formula & symmetry & system & theory & remark & result & measured \\
\hline
NiCo$_{7}$Ir$_{2}$ & #156 & at 5 gigapascals & PET-OMat-S (machine-learned potential) & - & volume per atom 12 Å³ per atom & - \\
Mg4SSe2Te & C2 & - & DFT-PBEsol & - & volume per atom 27 Å³ per atom & - \\
Ti2S3 & R-3 & +1.5% uniaxial strain along [11-20] & DFT-PBEsol & - & electronic DOS in a window of about ±0.2 eV centered on the Fermi energy 0.577 states/eV per atom; strain energy 1.771 meV per atom; uniaxial stress σ (positive in tension) 2.127 GPa & - \\
RhCrF$_{6}$ & #163 & - & DFT-HSE06 & - & maximum local spin moment 2.859 Bohr magnetons & - \\
Mn$_{3}$Ge & #221 & +4.5% [001]/[110] shear strain & DFT-r2SCAN & doubtful & strain energy 9.420 meV per atom; shear stress 4.736 GPa & - \\
Al$_{6}$Au$_{6}$Ti & #71 & - & EAM (force field) & doubtful: it relaxed to a cell whose proportions differ from the given one's by over 8% & volume per atom 19 Å³ per atom & - \\
Cu2CoAlO4 & P-3m1 & - & CHGNet 0.3.0 (machine-learned potential) & - & lowest zone-center optical phonon frequency (negative if imaginary) 39.24 1/cm & - \\
CdZn$_{3}$Ca$_{3}$ & #44 & - & DFT-r2SCAN & - & unit-cell parameter a 3.971 Å; unit cell dimension b 4.489 Å; unit-cell edge length c 19.89 Å; calculated density 4.016 g/cm3; ⟨d$_{NN}$⟩ 2.861 Å & - \\
CoMn$_{2}$Si & #216 & same cell size and shape as Mn$_{2}$CoZn & SOGGA & doubtful & net magnetic moment μ 0.8 Bohr magnetons per atom & - \\
CuS & F-43m & - & RPA@r²SCAN & - & energy difference ΔE with respect to the C2/m phase 9.10 meV per atom & - \\
Ca2Y3TiO8 & Cm & - & DFT-r2SCAN & - & calculated density 4.694 g/cm3; ⟨d$_{NN}$⟩ 2.173 Å; unit-cell parameter a 10.69 Å; unit cell dimension b 3.237 Å; unit-cell edge length c 10.69 Å; β (conventional cell) 90.88 degrees & - \\
LuMn6Se8 & Fm-3m & +1% uniaxial strain along [111] & DFT-HSE06 & not the ground state & electronic DOS in a window of about ±0.4 eV centered on the Fermi energy 0.134 states/eV per atom; spin polarization near the Fermi level 87.47 %; maximum local spin moment 4.460 Bohr magnetons & - \\
Pt3Cu4 & R3m & +1% biaxial strain in the (0001) plane & DFT-r2SCAN & - & (0001) out-of-plane strain -0.923 % & - \\
Cr$_{5}$MgS$_{8}$ & #216 & - & DFT-r2SCAN & - & net magnetic moment μ 1.1 Bohr magnetons per atom & - \\
MnRu2PtNi4 & P4/mmm & - & DFT-PBEsol & - & bulk modulus B$_{0}$ 247 GPa & - \\
Mg2GeO4 & Fd-3m & - & DFT-PBEsol & doubtful & hole effective mass m$_{h}$* harmonically averaged over directions 0.897 m_e & - \\
AgAlSe$_{2}$ (silver aluminium diselenide) & #115 & ε$_{biax}$ = +3% in the (001) plane, all other strains zero & DFT-PBEsol & - & calculated min. direct gap 0.447 eV & unstrained AgAlSe2 (I-42d): band gap = 2.7 eV (powder, diffuse reflectance) \\
ordered Ag$_{5}$Te$_{2}$Se$_{0.5}$S$_{0.5}$ & #5 & - & SOGGA11 & - & electronic DOS in a window of about ±0.4 eV centered on the Fermi energy 0.393 states/eV per atom & - \\
Ti$_{4}$Sn$_{3}$SrO$_{12}$ & #38 & -0.5% [010] uniaxial strain & DFT-HSE06 & - & calculated min. direct gap 2.388 eV & - \\
SnCoAl$_{2}$ & #194 & - & MS-PBEl & doubtful: it includes the strain energy of another functional's geometry & ΔH$_{f}$ -0.1 eV atom⁻¹ & - \\
PbSrTeO$_{6}$ & #149 & - & DFT-PBEsol & - & static relative permittivity 11 & - \\
C$_{14}$H$_{8}$Hg$_{2}$I$_{4}$S$_{6}$ & #2 & (001)-plane biaxial strain: +2.25% & rVV10 & - & electron effective mass m* 2.01 m_e & - \\
1T-vanadium(IV) selenide & - & at 0.5 gigapascals & rVV10 & - & c$_{12}$ 16.45 GPa; c$_{13}$ 24.06 GPa; c$_{33}$ 50.62 GPa; c$_{44}$ 16.04 GPa; maximum local spin moment 0.823 Bohr magnetons; Poisson's ratio (Voigt–Reuss–Hill average) 0.248 & - \\
1T-tantalum disulphide & - & -2.25% strain along the [11-20] axis, no transverse cell relaxation & rev-vdW-DF2 & - & electronic DOS in a window of about ±0.2 eV centered on the Fermi energy 0.459 states/eV per atom; Fermi velocity averaged over the Fermi surface 5.662 10⁵ m/s; strain energy 5.653 meV per atom; uniaxial stress σ (positive in tension) -4.261 GPa & - \\